Computed values

1. metacinnabar (HgS): PET-MAD-S 1.6 (machine-learned potential) volume 26 Å³/atom; vs observed: volume = 25.05 Å³/atom (diffraction)
2. WS2 (space group P63/mmc), +3.6% biaxial strain in the (0001) plane, other dimensions held: DFT (LDA) calculated band gap 0.5 eV; vs observed: unstrained WS2 (P63/mmc): band gap = 1.32 eV (indirect, bulk)
3. SnSi2O6 (space group C222): DFT (LDA) (remark: doubtful: it includes the strain energy of another functional's geometry) formation energy -2.6 eV/atom
4. SnSiO4 (space group P21): MACE-MPA-0 (machine-learned potential) volume 19 Å³/atom